First-principles data

GeSiO4 (space group Cmmm), +1% uniaxial strain along [100]
functional: r2SCAN
CBM effective mass: 0.36 m0

Co3InSnS2 (space group R-3m, #166)
functional: PBE
remark: doubtful: it includes the strain energy of another functional's geometry
E_f: -0.3 eV atom⁻¹

monoclinic aluminum niobate, biaxially strained by -4.5% in the (001) plane
functional: PBE
softest optical mode frequency at q = 0 (negative if unstable): 132.2 cm^-1

Ni9Al3C (space group P4/mmm), -1.2% biaxial strain in the (001) plane
functional: PBE
energy relative to the unstrained structure: 2.574 meV per atom
direction-averaged in-plane stress σ_ip (positive for tension): -3.021 GPa

monoclinic hafnium oxide, biaxially strained by +1.5% in the (001) plane
functional: PBE
a: 5.218 angstrom
lattice parameter b: 5.268 angstrom
lattice constant c: 5.268 angstrom
calculated density: 9.816 g cm⁻³
⟨d_NN⟩: 2.103 angstrom
shortest Hf nearest-neighbour distance: 2.070 angstrom
experiment: HfO2 (P21/c): a = 5.117, b = 5.175, c = 5.291 Å (on the paper's own axes); unstrained HfO2 (monoclinic, baddeleyite type, P21/c): density 10.108 g/cm³ (298 K, X-ray density)

Ta3Nb4N7 (space group C2/m, #12)
functional: MACE-MPA-0 (machine-learned potential)
E_f: -1.0 eV atom⁻¹

mercuric oxide (space group R3m, #160)
functional: MACE-MPA-0 (machine-learned potential)
bulk elastic modulus: 82 GPa
experiment: HgO (Pnma): bulk modulus 44 GPa

Ag2PdP2O7 (space group C2/c, #15), biaxially strained by +2% in the (010) plane
functional: PBE
d_max from O to its first coordination shell: 1.627 angstrom
ε_⊥ (normal to the (010) plane): -3.057 %

Fe3TeO6 (space group R3, #146), uniaxial strain ∥ [0001]: +1.5%
functional: r2SCAN
total magnetic moment per atom: 0.4 μB per atom

MgZnPI (space group P3m1), +1.6% biaxial strain in the (0001) plane, other dimensions held
functional: PBEsol
⟨d_NN⟩: 2.460 angstrom
shortest Zn nearest-neighbour distance: 2.227 angstrom
d_max from Zn to its first coordination shell: 2.227 angstrom

PbCd3S4 (space group R3m, #160)
functional: r2SCAN
remark: doubtful
hole conductivity effective mass (directional harmonic mean): 1.216 m0

AuAgSn (space group R3m, #160)
functional: PBE
remark: doubtful: it includes the strain energy of another functional's geometry
E_f: 0.0 eV atom⁻¹

La2BiAlO6 (space group P-6m2)
functional: RPBE
average volume per atom: 17 Å³ per atom

ordered InSe0.75S0.25 (space group P3m1, #156), biaxially strained by -2% in the (0001) plane
functional: PBE+D3(BJ)
computed band gap E_g: 0.8 eV

calcite-type gallium borate, biaxially strained by -2.4% in the (0001) plane
functional: r2SCAN
remark: doubtful
hole conductivity effective mass (directional harmonic mean): 1.723 m0

CuS (space group Cccm)
functional: PET-OMat-S (machine-learned potential)
average volume per atom: 18 Å³ per atom
experiment: CuS (P63/mmc): volume 16.96 Å³/atom (295 K, diffraction)

olivine-type lithium magnesium phosphate
functional: PBEsol
average volume per atom: 10 Å³ per atom
experiment: volume 10.05 Å³/atom (diffraction)

SnCl2, sheet, on the lattice of PbCl2
functional: SCAN
valence band maximum below the vacuum level: 7.0 eV

BaZrPb2O7 (space group Imma, #74)
functional: PBE
hole conductivity effective mass (directional harmonic mean): 0.997 m0

ordered Cs0.5Li0.5TaO3 (space group Fm-3m, #225)
functional: MACE-MPA-0+D3(BJ) (machine-learned potential)
E_f: -2.7 eV atom⁻¹

YGa3Al4N8 (space group Pm, #6)
functional: PET-MAD-S 1.6 (machine-learned potential)
softest optical mode frequency at q = 0 (negative if unstable): 94.52 cm^-1

hcp Ag (space group P63/mmc)
functional: SevenNet-0 (machine-learned potential)
softest optical mode frequency at q = 0 (negative if unstable): 59.09 cm^-1

InScO3 (space group P3m1, #156)
functional: PBE0
computed direct gap E_g,dir: 4.092 eV

ScYSi2O7 (space group C2, #5)
functional: PBEsol
mean bond length between the Y site and its 6 nearest neighbours: 2.267 angstrom